{"formula": "tetragonal tin monoxide", "xc": "PBE+D3(BJ)", "volume [Å3/atom]": 17.4, "experiment": "volume = 17.48 Å³/atom (diffraction)"}
{"formula": "titanium nitride", "xc": "DFT (PBE)", "volume [Å3/atom]": 9.6, "experiment": "volume = 9.49 Å³/atom (diffraction)"}
{"formula": "ordered InSb₀.₅As₀.₅", "sg": "P4̄m2", "xc": "DFT (PBE)", "volume [Å3/atom]": 33.3}
{"formula": "barium pernitride", "sg": "C2/c", "xc": "DFT (PBEsol)", "volume [Å3/atom]": 17.7, "experiment": "volume = 18.39 Å³/atom (295 K, diffraction)"}